[PBE0] zinc-blende SiGe in F-43m: computed band gap = 1.77 eV [measured: Si0.5Ge0.5 (alloy, amorphous): optical gap 1.43 eV (film, hydrogenated a-Si,Ge:H, about 50 at.% Ge, magnetron sputtered, Tauc plot)]
[WC] TaWMo2P4 in P-6m2: average volume per atom = 17.9 Å³/atom
[MACE-MPA-0 (machine-learned potential)] Ga3Al4P4As3 in R3m, rhombohedral: bulk modulus B = 85 GPa
[rev-vdW-DF2] ordered Sn0.5Ge0.5Te in P21/m, monoclinic (remark: doubtful: the gap is so narrow that the bands may be inverted): electron band mass = 0.13 m_e
[LDA] ordered Mg0.5Zn0.5O in Pm, monoclinic, -1.5% biaxial strain parallel to (001): hole conductivity effective mass (directional harmonic mean) = 1.085 m_e
[PBE+D3(BJ)] YOI in P4/nmm, tetragonal: average volume per atom = 23.2 Å³/atom
[r2SCAN] Ge9Si in I-4m2, -2.4% biaxial strain in the (001) plane: strain energy E_s = 12.82 meV atom⁻¹, mean in-plane stress σ_∥ (positive = tensile) = -3.774 GPa
[LDA] Ag2CuSn in P3m1, trigonal: min. optical phonon freq. at Γ (imag. as negative) = 51.03 cm-1
[LDA] PdNiGe2 in Pmc21, orthorhombic, fixed PdNiSi2 cell: density of states N(E) averaged over approximately E_F ± 0.2 eV = 0.257 states/eV per atom
[revPBE+D3(BJ)] CuPt-ordered Ga2AsSb in R3m: density of states N(E) averaged over approximately E_F ± 0.4 eV = 0.049 states/eV per atom
[HSE06@PBE] YInGeSiO7 in P1, triclinic, -1% biaxial strain parallel to (001): computed direct band gap = 4.891 eV
[PBEsol] Ge5Sn in R32, rhombohedral: computed band gap = 0.00 eV
[PBE] ScAg3C in Pm-3m, cubic: formation energy per atom = 0.57 eV atom⁻¹
[CHGNet 0.3.0 (machine-learned potential)] VNbO4 in P-421m, tetragonal (remark: without LO-TO splitting): highest-frequency Γ mode without LO–TO splitting = 728 cm-1
[GFN1-xTB (tight binding)] SnSi5Ge6 in Pmm2: polycrystalline shear modulus in the Voigt-Reuss-Hill approximation = 36.07 GPa, E_VRH = 93.25 GPa, Hill-averaged Poisson ratio = 0.293, Vickers hardness (empirical model) = 5.446 GPa, polycrystalline longitudinal sound velocity = 5.516 km/s
[PBE] Pb2NbRuO6 in P4/mmm, tetragonal, -0.75% biaxial strain parallel to (001): magnetic moment per atom = 0.11 μB per atom
[LDA] InGaSSe, two-dimensional crystal, ε_biax = +1.5% in plane: E_vac − E_CBM = 4.81 eV
[PBEsol] AlN: computed direct band gap = 4.112 eV [measured: band gap 6.09 eV (wurtzite, single crystal, 10 K, spectroscopic ellipsometry and photoluminescence)]
[PBE] stannite Cu2MnSnS4: average volume per atom = 20.7 Å³/atom
[PBE+U] Li2Ni2F7 in Ima2, orthorhombic: magnetic moment per atom = 0.09 μB per atom
[PBEsol] LiNbO3 in Cmcm, orthorhombic (remark: doubtful: it includes the strain energy of another functional's geometry): formation energy per atom = -2.50 eV atom⁻¹ [measured: LiNbO3 (R3c): formation enthalpy -2.774 eV/atom]
[PBE+U] NdTe in Fm-3m: average volume per atom = 32.3 Å³/atom [measured: volume 31.26 Å³/atom (diffraction)]
[r2SCAN] TiF3, sheet: IP = 5.25 eV
[r2SCAN] NbMoN2 in R-3m, rhombohedral: formation energy per atom = -0.60 eV atom⁻¹
[PBE] Sr2TiNbO6 in P4/mmm, tetragonal, -1% biaxial strain parallel to (001): a = 3.967 Å, c lattice constant = 8.053 Å, mass density = 5.398 g/cm^3, average nearest-neighbour interatomic distance = 2.139 Å, minimum distance from Nb to its nearest neighbors = 1.984 Å, longest Nb bond length in the first coordination shell = 2.021 Å
[PBE+D3(BJ)] ordered Hf0.5Zr0.5Se2 in C2/m, monoclinic, +1.5% biaxial strain parallel to (100): min. optical phonon freq. at Γ (imag. as negative) = 56.45 cm-1
[PBE+D3(BJ)] ordered GaSb0.25As0.75 in P-43m, cubic (remark: doubtful: it includes the strain energy of another functional's geometry): formation energy per atom = -0.22 eV atom⁻¹
[GLLB-SC] GaTiTaO6 in P42nm, at 7.5 GPa: hole conductivity effective mass (directional harmonic mean) = 1.987 m_e
[LDA] Ga3B2N5 in I-4m2, tetragonal, under +3% shear between [001] and [110] (remark: doubtful): electron band mass = 0.38 m_e
[GFN1-xTB (tight binding)] wurtzite GaAs in P63mc, +0.75% biaxial strain in the (0001) plane: average volume per atom = 24.3 Å³/atom [measured: unstrained GaAs (F-43m): volume 22.59 Å³/atom (diffraction)]
[PBE] GeS, two-dimensional crystal (remark: doubtful: it relaxed to a cell whose proportions differ from the given one's by over 8%; without LO-TO splitting): highest-frequency Γ mode without LO–TO splitting = 336 cm-1
[r2SCAN] In3Al3N4P2 in P3m1, trigonal, under an applied pressure of 6 GPa: density of states N(E) averaged over approximately E_F ± 0.4 eV = 0.066 states/eV per atom